Ga3AsSb2(100) slab in No. 119, slab thickness = 4.2 Å
functional: GGA-PBEsol
E_vac − E_CBM: 4.08 eV

monoclinic InSe, sheet, 1L
functional: PBE+D3(BJ)
E_vac − E_CBM: 3.70 eV
measured: InSe (layered, R3m): electron affinity 4.45 eV (few layers)

Sn2GeS2Se4, sheet
functional: HSE
remark: doubtful
E_vac − E_CBM: 5.03 eV

BN in P-6m2, sheet, 2 layers
functional: LDA
remark: doubtful
E_vac − E_CBM: 1.82 eV
measured: BN (cubic, F-43m): electron affinity -0.3 eV

Cd2Hg3Se2Te3(010) slab in No. 8, slab thickness = 9.2 Å
functional: HSEsol
E_vac − E_CBM: 4.24 eV

TiSiC2(11-20) slab in No. 156, slab thickness = 8.1 Å
functional: HSE
E_vac − E_CBM: 2.90 eV

β-Ga2O3(001) slab, slab thickness = 11.3 Å
functional: GGA-PBEsol
E_vac − E_CBM: 5.70 eV
measured: Ga2O3 (C2/m): electron affinity 4 eV (approximate)

In2Sb2Se3Te3 in No. 8, sheet, 1L
functional: PBE+D3
remark: doubtful
E_vac − E_CBM: 4.92 eV